r2SCANh predicts that Au2HgSiSe4 (#31) has a computed minimum direct band gap of 1.521 eV and a median optical excitation energy of 4.962 eV.

HSE06 predicts that MgCd4S3Te2 (#160) (+1.5% [0001] uniaxial strain) has a computed minimum direct band gap of 0.942 eV, a ΔE vs. the undeformed cell of 1.166 meV/atom and a uniaxial stress (+ tensile, − compressive) of 0.972 GPa.

HSE06 gives Sr2SnO4 (#14) a computed minimum direct band gap of 4.100 eV. When Sr2SnO4 (Cmce) is measured, the optical gap is 4.6 eV (roughly, at an unstated temperature, by optical absorption).

SCAN0 gives RaSb2O6 (P-31m) (+3% biaxial strain in the (0001) plane, other dimensions held) a computed minimum direct band gap of 5.010 eV.

GW (G0W0@r2SCAN) predicts that PbBi2S4 (R-3m) (-2% biaxial strain in the (0001) plane) has a computed minimum direct band gap of 1.310 eV.

HSE06+D3 gives Al2Se5 (#12) a computed minimum direct band gap of 2.414 eV.

HSEsol predicts that ferrocene (C10H10Fe) (#14) has a computed minimum direct band gap of 4.822 eV.

PBEsol gives Mg6Te5Se (#12) a computed minimum direct band gap of 0.508 eV.

evGW0@r2SCAN predicts that Ge3Cl8 (F-43c) (at 4 GPa) has a computed minimum direct band gap of 6.713 eV.

HSE06+D3(BJ) predicts that W2Mo2S5Te3 (#156) ([11-20] axis strained by -2.4%, remaining dimensions unchanged) has a computed minimum direct band gap of 1.139 eV.

DD-PBE0 gives rhombohedral LaAlO3 a computed minimum direct band gap of 5.777 eV. In the lab, it shows a band gap of 5.6 eV (perovskite).

MS-B86bl gives CaSc2Te4 (#97) a computed minimum direct band gap of 1.085 eV.

RS-DDH predicts that MgTe (#136) (-1% [100] uniaxial strain) has a computed minimum direct band gap of 3.590 eV and a median optical excitation energy of 6.163 eV. When unstrained MgTe (F-43m) is measured, the band gap is 3.6 eV.

HISS gives hexagonal diamond Si (#194) a computed minimum direct band gap of 2.065 eV and a direction-averaged hole mass mh (harmonic mean) of 0.264 m₀. Measurements on Si (Fd-3m) find a hole mass of 0.54 m_e. Measurements on Si (phase not stated) find a smallest direct gap of 3.4 eV (4.2 K, at the Γ point).

r2SCAN gives Mg3HgZnS5 (#160) ((11-20) plane strained biaxially by +0.5%) a computed minimum direct band gap of 1.610 eV.

revM11 predicts that BeZn3Se2Te2 (Pmm2) has a computed minimum direct band gap of 6.890 eV and a median optical excitation energy of 10.68 eV.

evGW0@r2SCAN gives SeO3 (#114) (at 4 GPa) a computed minimum direct band gap of 5.562 eV.

HSE06 gives Ag4SeF2 (#11) (remark: doubtful) a computed minimum direct band gap of 0.663 eV.

MS-PBEl predicts that Ag6AsPO8 (#146) ((10-10) plane strained biaxially by -3%) (remark: doubtful: the cells may differ in a second way, such as a distortion that only some of them made, so their differences needn't come from the stated change) has a computed minimum direct band gap of 0.360 eV.

HSE06 gives CuInSi2O6 (R3) a computed minimum direct band gap of 2.350 eV.

HSE06+D3 gives CO2 (#166) (at 0.5 GPa) a computed minimum direct band gap of 9.213 eV and a median optical excitation energy of 11.61 eV.

HSE06+D3 gives ZrSn2S4Se2 (#8) ([010] axis strained by +2.4%, remaining dimensions unchanged) a computed minimum direct band gap of 1.752 eV, a direction-averaged hole mass mh (harmonic mean) of 0.465 m₀, a ΔE vs. the undeformed cell of 5.436 meV/atom and a uniaxial stress (+ tensile, − compressive) of 2.797 GPa.

PBE0 gives WCl3Br (#12) a computed minimum direct band gap of 2.023 eV.

HSE06 gives WO3 (#60) a computed minimum direct band gap of 2.788 eV. Measurements on WO3 (P21/c) find a smallest direct gap of 3.5 eV (direct optical gap, photoelectrochemical).

DD-PBE0 predicts that B8 BaO ((10-10) plane strained biaxially by -2%) has a computed minimum direct band gap of 4.226 eV. In experiments on unstrained BaO (NaCl type, Fm-3m), the smallest direct gap is 3.98 eV (single crystal, 2 K, direct gap at X point).

GW (G0W0@r2SCAN) gives 4H-SiC (P63mc) a computed minimum direct band gap of 4.552 eV. Measurements on SiC (cubic, F-43m) find a smallest direct gap of 6.0 eV (300 K).

GW (G0W0@PBEsol) predicts that Rb3NbO8 (#121) (in the K3NbO8 lattice) has a computed minimum direct band gap of 5.887 eV.

GW (G0W0@r2SCAN) predicts that Ge4SeTe3 (#26) has a computed minimum direct band gap of 0.640 eV.

sX-LDA predicts that 1T-TiS2 (+2% [0001] uniaxial strain) has a computed minimum direct band gap of 1.085 eV.

LDA predicts that GaAlSe2 (#140) (remark: doubtful: the gap is so narrow that the bands may be crossed or inverted) has a computed minimum direct band gap of 0.166 eV.

HSE06 gives LiNbO3-type ZnTiO3 (#161) a computed minimum direct band gap of 4.651 eV. Experimentally, ZnTiO3 (R-3) has a band gap of 3.1 eV.

HSE06+D3 predicts that C2H8Cl2N4O2Zn (#2) has a computed minimum direct band gap of 6.488 eV and a direction-averaged hole mass mh (harmonic mean) of 4.899 m₀.